DFT results

r²SCAN+D3 run on AuCu3-type YPd₃ finished: volume = 16.8 Å³/atom [experiment: volume 16.89 Å³/atom (diffraction)]
B3LYP run on 3R-copper aluminum oxide finished: theoretical band gap = 3.82 eV
PBE run on chromium aluminum carbide MAX phase finished: volume = 11.2 Å³/atom
vdW-DF2 run on Tl2CdSnSe4 (space group I-42m) finished: volume = 32.8 Å³/atom
PBEsol run on CaWO4 (space group I41/a) finished: theoretical band gap = 4.09 eV
BEEF-vdW run on Cs2CdGe3Se8 (space group P212121) finished: lattice constant a = 7.944 Å, lattice constant b = 13.692 Å, lattice constant c = 18.312 Å [experiment: a = 7.705, b = 12.682, c = 17.821 Å (293 K, diffraction, on the paper's own axes)]
BLYP run on Ba(IO3)2·H2O (space group C2/c) finished: volume = 17.0 Å³/atom [experiment: volume 14.91 Å³/atom (diffraction)]
revPBE run on thorium monosulfide (ThS) (space group No. 225) finished: volume = 23.6 Å³/atom [experiment: volume 22.80 Å³/atom (diffraction)]